Calculated properties

VCo<sub>3</sub> [No. 194]
functional: PET-OMATPES (a learned potential that was trained on r²SCAN), at its own relaxed structure and not DFT's
energy of formation: -0.04 eV per atom

cotunnite-type CaH2 [Pnma]
functional: revTPSS
energy of formation: -0.68 eV per atom
experimental value: formation enthalpy = -186.2 kJ/mol (298 K)

La<sub>4</sub>Cu<sub>6</sub>MnS<sub>10</sub> [No. 2]
functional: r²SCAN+D4
energy of formation: -1.45 eV per atom

CaMn<sub>2</sub>O<sub>4</sub> marokite
functional: r²SCAN+D3
energy of formation: -2.54 eV per atom

brownmillerite Ca<sub>2</sub>Fe<sub>2</sub>O<sub>5</sub>
functional: vdW-DF2
energy of formation: -2.44 eV per atom
experimental value: formation enthalpy = -2140 kJ/mol (298 K, thermochemical tables)

monoclinic TaNi<sub>3</sub>
functional: PBE0
energy of formation: -0.31 eV per atom

Fe<sub>3</sub>Al [No. 225]
functional: AM05
energy of formation: -0.16 eV per atom
experimental value: formation enthalpy = -78 kJ/mol (assessed experimental data)

L12 TiRh<sub>3</sub>
functional: MS2
energy of formation: -0.67 eV per atom

skutterudite LaRu<sub>4</sub>P<sub>12</sub>
functional: r²SCAN+D3
energy of formation: -0.81 eV per atom

AlVTe<sub>2</sub>O<sub>8</sub> [No. 14]
functional: DFT-r2SCAN
energy of formation: -1.99 eV per atom

GaP
functional: HSE06+D3
energy of formation: -0.51 eV per atom
experimental value: formation enthalpy = -24.9 kcal/mol (sphalerite, 298 K, from cell with black phosphorus, emf)

NaCl-type NdN
functional: PBE0
energy of formation: -1.47 eV per atom
experimental value: formation enthalpy = -327 kJ/mol (rock salt)

marcasite-type OsP2 [Pnnm]
functional: optB86b-vdW
energy of formation: -0.54 eV per atom
experimental value: formation enthalpy = -31.5 kcal/mol (298 K)

Ga<sub>4</sub>SnS<sub>7</sub> [No. 7]
functional: HSE06+D3
energy of formation: -0.77 eV per atom

ThCr2Si2-type BaPd2As2 [I4/mmm]
functional: vdW-DF3-opt2
energy of formation: -0.78 eV per atom

OsO2 [P42/mnm]
functional: RPBE
energy of formation: -0.71 eV per atom
experimental value: formation enthalpy = -294.55 kJ/mol (298 K)